Calculated properties

Q: What does r2SCAN give for GaAl4P5 (No. 82) (biaxially strained by +0.8% in the (001) plane) (remark: without LO-TO splitting)?
A: The highest zone-center phonon is 438 cm-1.

Task: estimate the PBEsol result for FePt (No. 129).
Answer: volume 13 Å³/atom
When FePt (P4/mmm) is measured, the volume is 13.70 Å³/atom (diffraction).

Task: estimate the MS-B86bl result for hexagonal Pd2Ge (No. 189).
Answer: density of states within about 0.2 eV of the Fermi level 0.210 states/eV per atom

Q: What does r2SCAN give for bronze-phase TiO2?
A: The shortest distance from O to its first shell of neighbours is 1.764 Å and the longest distance from O to its first shell of neighbours is 2.132 Å.

Task: estimate the HSE06 result for tetragonal copper nitroprusside (FeCuC5N6O) (biaxially strained by +1.2% in the (001) plane).
Answer: largest spin moment on one atom 0.806 μB, energy relative to the unstrained cell 2.890 meV/atom and mean in-plane stress, positive in tension 1.877 GPa

Task: estimate the MACE-MPA-0 (machine-learned potential) result for TiGaB (P-6m2) (-0.5% biaxial strain in the (0001) plane).
Answer: lowest optical phonon at the zone centre (negative if imaginary) 132.7 cm⁻¹

Q: What does PBEsol give for In2B4As3Bi3 (No. 156) (at the lattice parameters of In2B4As3Sb3)?
A: The density of states within about 0.4 eV of the Fermi level is 0.134 states/eV per atom.

Task: estimate the PET-OMat-S (machine-learned potential) result for TaWNb2C4 (No. 25).
Answer: lowest optical phonon at the zone centre (negative if imaginary) 136.0 cm⁻¹

Task: estimate the PBEsol+DMFT result for NiAl (No. 194).
Answer: largest lasting moment of a d shell in the paramagnet 0.005 μB, largest instantaneous moment of a d shell 0.939 μB and mass enhancement of the quasiparticles 1.112

Q: What does HSE06 give for InAlAsSb (No. 17)?
A: The lowest optical phonon at the zone centre (negative if imaginary) is 48.49 cm⁻¹.

Q: What does r2SCAN give for KLiBe2P2 (P-3m1)?
A: The volume is 17 Å³/atom.

Q: What does PBEsol give for Ti2TaGeSi5 (No. 5)?
A: The resistivity at 300 K is 13 μΩ cm.